Q: What does r2SCAN give for BaCa<sub>3</sub>O<sub>12</sub> (C2)?
A: The E<sub>f</sub> is -1.56 eV atom⁻¹.

Task: estimate the PBEsol result for As<sub>3</sub>Se<sub>3</sub>O (P6<sub>3</sub>/m).
Answer: mean atomic volume 21.1 A^3/atom

Q: What does DD-r2SCANH give for calcium metavanadate (CaV<sub>2</sub>O<sub>6</sub>) (C2/m) (-1.5% [010] uniaxial strain)?
A: The calculated E<sub>gap</sub> is 5.47 eV.

In experiments on Nd2O3 (P-3m1), a = 3.831, c = 5.999 Å (A-type).
Q: What does PBEsol give for hexagonal neodymium(III) oxide (remark: doubtful: the cell may not be fully relaxed)?
A: The avg. NN distance r<sub>NN</sub> is 2.339 Å, the lattice parameter a is 3.771 Å and the average of the 7 shortest interatomic distances from the Nd site is 2.429 Å.

Q: What does PET-MAD-S 1.6 (machine-learned potential) give for Al<sub>5</sub>Ga<sub>3</sub>N<sub>8</sub> (C222) (-0.75% [100] uniaxial strain)?
A: The mean atomic volume is 8.6 A^3/atom.

Task: estimate the PBEsol result for GdAgSe<sub>2</sub> (I4<sub>1</sub>md) (at 1.5 GPa).
Answer: maximum site-projected spin moment 6.734 μB

Task: estimate the SevenNet-l3i5+D3(BJ) (machine-learned potential) result for C<sub>46</sub>H<sub>26</sub>Br<sub>6</sub>N<sub>8</sub>O<sub>12</sub> (P-1) (at 1.5 GPa) (remark: without LO-TO splitting).
Answer: highest optical phonon frequency at Γ 3384 cm-1

Q: What does RPA@PBEsol give for Heusler TiRu2Al (Fm-3m) (remark: doubtful: it includes the strain energy of another functional's geometry)?
A: The E<sub>f</sub> is -0.74 eV atom⁻¹.

In the lab, YPd5Al2 (I4/mmm) shows a = 4.121, c = 14.822 Å (tetragonal ZrNi2Al5-type, powder, X-ray diffraction).
Task: estimate the PBEsol result for YPd5Al2 (I4/mmm).
Answer: ρ<sub>calc</sub> 9.095 g/cm^3, avg. NN distance r<sub>NN</sub> 2.634 Å, lattice parameter a 4.085 Å, unit-cell edge length c 14.77 Å and average of the 12 shortest interatomic distances from the Y site 2.927 Å

Q: What does WC give for Co<sub>5</sub>Ni (Cmmm) (+1.6% [100] uniaxial strain)?
A: The magnetic moment is 1.47 μB per atom.

Q: What does HISS+SOC give for HfZr<sub>5</sub>S<sub>6</sub> (P-62m)?
A: The D(E) averaged from about 0.4 eV below to about 0.4 eV above E<sub>F</sub> is 0.238 states/eV per atom.

Task: estimate the PBEsol result for GaAl<sub>2</sub>PAs<sub>2</sub> (Imm2) ((100) biaxial strain, ε = -1%).
Answer: calculated E<sub>gap</sub> 1.26 eV

Measurements on unstrained CuNbO3 (C2/m) find a volume of 13.54 Å³/atom (diffraction).
Q: What does r2SCAN give for CuNbO<sub>3</sub> (C2/m) (+1.5% [100] uniaxial strain)?
A: The mean atomic volume is 13.9 A^3/atom.

Q: What does SevenNet-l3i5 (machine-learned potential) give for UCu<sub>2</sub>P<sub>2</sub> (P-3m1) ((10-10) biaxial strain, ε = +0.75%)?
A: The mean atomic volume is 16.8 A^3/atom.

Q: What does PBEsol give for InAl<sub>3</sub>SbAs<sub>3</sub> (P3m1) (lattice parameters set to GaAl<sub>3</sub>SbAs<sub>3</sub> values)?
A: The K<sub>0</sub> is 77 GPa.

Q: What does PET-OMat-S (machine-learned potential) give for CaCu<sub>4</sub>In<sub>2</sub>Sn (R-3m)?
A: The K<sub>0</sub> is 54 GPa.

Q: What does HSE06+D3(BJ) give for sudovikovite (platinum diselenide) ([1-100], [11-20] shear strain component = +1.8%)?
A: The D(E) averaged from about 0.2 eV below to about 0.2 eV above E<sub>F</sub> is 0.069 states/eV per atom.

Task: estimate the GAM result for FeS<sub>2</sub>I (C2/m) (+4.5% biaxial strain parallel to (001), zero out-of-plane strain).
Answer: magnetic moment 0.00 μB per atom

Q: What does r2SCAN+SOC give for W2Ru3Ni (Cm) (-1.2% biaxial strain in the (100) plane)?
A: The D(E) averaged from about 0.2 eV below to about 0.2 eV above E<sub>F</sub> is 0.981 states/eV per atom.

Q: What does vdW-DF2 give for CoV2S6 (C2/m)?
A: The D(E) averaged from about 0.2 eV below to about 0.2 eV above E<sub>F</sub> is 0.737 states/eV per atom.

Task: estimate the rVV10 result for C<sub>6</sub>H<sub>4</sub>ClNO (P2<sub>1</sub>) ((100) biaxial strain, ε = +2%).
Answer: calculated direct band gap 0.559 eV

Task: estimate the HSE06+D3(BJ) result for AuO2F (C2221).
Answer: calculated E<sub>gap</sub> 1.80 eV

Task: estimate the rev-vdW-DF2 result for beta-indium monoselenide (P6<sub>3</sub>/mmc) ([1-100], [11-20] shear strain component = +1.2%).
Answer: elastic strain energy 0.280 meV/atom and shear stress component 0.250 GPa

Task: estimate the LDA result for VSn<sub>2</sub>PtTe<sub>8</sub> (P-3m1).
Answer: D(E) averaged from about 0.4 eV below to about 0.4 eV above E<sub>F</sub> 0.621 states/eV per atom, spin polarization P close to the Fermi level 32.31 % and maximum site-projected spin moment 1.570 μB

Experimentally, unstrained GaS (P63/mmc) has a smallest direct gap of 3.05 eV.
Q: What does HSE06+D3 give for 2H-gallium(II) sulfide ([11-20], [1-100] shear strain component = +6.75%)?
A: The calculated direct band gap is 2.747 eV, the harmonic mean of the directional hole effective masses is 0.541 m₀, the elastic strain energy is 13.92 meV/atom and the shear stress component is 3.011 GPa.

Q: What does LDA give for TaIr<sub>3</sub>Al<sub>2</sub> (P4/mmm) (at 20 GPa)?
A: The D(E) averaged from about 0.2 eV below to about 0.2 eV above E<sub>F</sub> is 0.249 states/eV per atom.

Q: What does HSE06 give for Rb<sub>2</sub>K<sub>2</sub>AuBr<sub>2</sub>Cl (P2/m) ((001) biaxial strain, ε = +1.2%)?
A: The lattice parameter a is 8.434 Å, the unit-cell parameter b is 4.839 Å, the unit-cell edge length c is 8.284 Å, the ρ<sub>calc</sub> is 3.353 g/cm^3, the avg. NN distance r<sub>NN</sub> is 3.381 Å and the shortest K–neighbor distance in the first coordination shell is 3.364 Å.

Q: What does mTASK give for C<sub>14</sub>H<sub>12</sub>CoN<sub>2</sub>O<sub>10</sub> (P-1) (at 4 GPa)?
A: The magnetic moment is 0.08 μB per atom.

Q: What does HSE06 give for MgCoZn4O6 (P3)?
A: The maximum site-projected spin moment is 2.657 μB.

Task: estimate the HSE06+BSE result for C<sub>6</sub>H<sub>16</sub>ClN (P31c) (at 2 GPa).
Answer: E<sub>b</sub> (lowest direct exciton) 1.435 eV, energy of the lowest optically active exciton 6.446 eV and refractive index at 589 nm including excitonic effects 1.734

Task: estimate the vdW-DF-cx result for HfAu4Ag (C2/m).
Answer: calculated E<sub>gap</sub> 0.00 eV

Q: What does PBEsol give for Ca<sub>2</sub>CdPBi (Cmc2<sub>1</sub>) (-1.5% [100] uniaxial strain)?
A: The mean atomic volume is 26.0 A^3/atom.